Q: What does PET-MAD-S 1.6 (machine-learned potential) give for FrNa2I2Br [No. 8] (remark: without LO-TO splitting)?
A: The highest phonon wavenumber at q = 0 (without LO–TO splitting) is 168 cm⁻¹.

Q: What does GGA-PBEsol give for Ga4Al3NSb6 [No. 160] (remark: without LO-TO splitting)?
A: The highest phonon wavenumber at q = 0 (without LO–TO splitting) is 579 cm⁻¹.

Q: What does GGA-PBEsol give for IrIn2 [Fm-3m] (remark: without LO-TO splitting)?
A: The highest phonon wavenumber at q = 0 (without LO–TO splitting) is 151 cm⁻¹.

Task: estimate the rVV10 result for 1T-VSe2 [P-3m1] (-1.6% biaxial strain in the (0001) plane) (remark: without LO-TO splitting).
Answer: highest phonon wavenumber at q = 0 (without LO–TO splitting) 323 cm⁻¹

Task: estimate the r²SCAN result for K3AgBr3I [No. 8] (remark: without LO-TO splitting).
Answer: highest phonon wavenumber at q = 0 (without LO–TO splitting) 158 cm⁻¹

Q: What does DFT-LDA give for NaCl-type MgSe (-2% uniaxial strain along [111]) (remark: without LO-TO splitting)?
A: The highest phonon wavenumber at q = 0 (without LO–TO splitting) is 208 cm⁻¹.

Q: What does SevenNet-l3i5 (machine-learned potential) give for eta-AuSn4 [Ccce] (+1.6% biaxial strain in the (010) plane) (remark: without LO-TO splitting)?
A: The highest phonon wavenumber at q = 0 (without LO–TO splitting) is 116 cm⁻¹.

Q: What does GGA-PBEsol give for high-temperature tetragonal NbPO5 (+1.6% biaxial strain in the (100) plane, other dimensions held) (remark: without LO-TO splitting)?
A: The highest phonon wavenumber at q = 0 (without LO–TO splitting) is 1128 cm⁻¹.

Q: What does GGA-PBEsol give for GaAl4P4Bi [No. 160] (remark: without LO-TO splitting)?
A: The highest phonon wavenumber at q = 0 (without LO–TO splitting) is 440 cm⁻¹.

Q: What does r²SCAN give for CdZnGeSe4 [No. 82] (-2.4% uniaxial strain along [100]) (remark: without LO-TO splitting)?
A: The highest phonon wavenumber at q = 0 (without LO–TO splitting) is 282 cm⁻¹.

Q: What does GGA-PBEsol give for NaSrP [No. 129] (remark: without LO-TO splitting)?
A: The highest phonon wavenumber at q = 0 (without LO–TO splitting) is 275 cm⁻¹.

Task: estimate the GGA-PBEsol result for Cd2HgZnTe4 [No. 115] (remark: without LO-TO splitting).
Answer: highest phonon wavenumber at q = 0 (without LO–TO splitting) 173 cm⁻¹

Q: What does GGA-PBEsol give for CsHF2 [No. 166] (remark: doubtful: two programs disagree under PBEsol; without LO-TO splitting)?
A: The highest phonon wavenumber at q = 0 (without LO–TO splitting) is 1544 cm⁻¹.

Task: estimate the PBEsol+D3(BJ) result for BeZn3Te4 [No. 215] (+0.75% biaxial strain in the (111) plane) (remark: without LO-TO splitting).
Answer: highest phonon wavenumber at q = 0 (without LO–TO splitting) 451 cm⁻¹

Q: What does SevenNet-0 (machine-learned potential) give for Hg3ZnSTe3 [No. 160] (remark: without LO-TO splitting)?
A: The highest phonon wavenumber at q = 0 (without LO–TO splitting) is 255 cm⁻¹.

Q: What does GGA-PBEsol give for MgScIrSn [No. 216] (remark: without LO-TO splitting)?
A: The highest phonon wavenumber at q = 0 (without LO–TO splitting) is 304 cm⁻¹.

Q: What does GGA-PBEsol give for MgZn2WAs4 [No. 121] (remark: without LO-TO splitting)?
A: The highest phonon wavenumber at q = 0 (without LO–TO splitting) is 272 cm⁻¹.

Task: estimate the HSE result for Cs4TlI4Cl [No. 79] (remark: without LO-TO splitting).
Answer: highest phonon wavenumber at q = 0 (without LO–TO splitting) 101 cm⁻¹

Q: What does HSE give for Zn2CdAl2 [No. 139] (remark: without LO-TO splitting)?
A: The highest phonon wavenumber at q = 0 (without LO–TO splitting) is 307 cm⁻¹.

Q: What does HSE give for Mg2Zn2SeTe3 [P-4m2] (remark: without LO-TO splitting)?
A: The highest phonon wavenumber at q = 0 (without LO–TO splitting) is 310 cm⁻¹.

Q: What does GGA-PBEsol give for BaPtTe [No. 187] (remark: without LO-TO splitting)?
A: The highest phonon wavenumber at q = 0 (without LO–TO splitting) is 144 cm⁻¹.

Q: What does GGA-PBEsol give for Hg2Cd3SSe4 [No. 44] (remark: without LO-TO splitting)?
A: The highest phonon wavenumber at q = 0 (without LO–TO splitting) is 264 cm⁻¹.

Q: What does vdW-DF2 give for CS2 [No. 205] (remark: without LO-TO splitting)?
A: The highest phonon wavenumber at q = 0 (without LO–TO splitting) is 1467 cm⁻¹.
Measurements on CS2 (Cmce) find a highest zone-centre phonon of 1530 cm⁻¹ (ATR infrared).

Task: estimate the GGA-PBEsol result for CdZn2S3 [No. 156] (+0.8% biaxial strain in the (11-20) plane) (remark: without LO-TO splitting).
Answer: highest phonon wavenumber at q = 0 (without LO–TO splitting) 333 cm⁻¹